- rhombohedral Sn3HfS5Se3 in R3m: r²SCAN mean atomic volume 25 Å^3/atom
- rutile HfO2, at 2.5 GPa: HSE mean atomic volume 12 Å^3/atom; vs observed: HfO2 (P21/c) at ambient pressure: volume = 11.53 Å³/atom (diffraction)
- tetragonal Ni2LaP2 in I4/mmm, (001) biaxial strain, ε = -1%: PET-MAD-S 1.6 (machine-learned potential) mean atomic volume 16 Å^3/atom; vs observed: unstrained Ni2LaP2 (I4/mmm): volume = 15.47 Å³/atom (diffraction)
- tetragonal GaZn2AgS4 in I-42m: GGA-PBEsol mean atomic volume 20 Å^3/atom
- WPt2 in I4/mmm: MACE-MPA-0 (machine-learned potential) mean atomic volume 16 Å^3/atom
- tetragonal FeMnLaSi2 in I-4m2: PET-OMat-S (machine-learned potential) mean atomic volume 17 Å^3/atom
- tetragonal HgCuAgSiSe4 in I-4: r2SCAN+D3(BJ)-ATM mean atomic volume 24 Å^3/atom
- monoclinic SnIn2I4 in C2/m, at 2 GPa: GGA-PBEsol mean atomic volume 34 Å^3/atom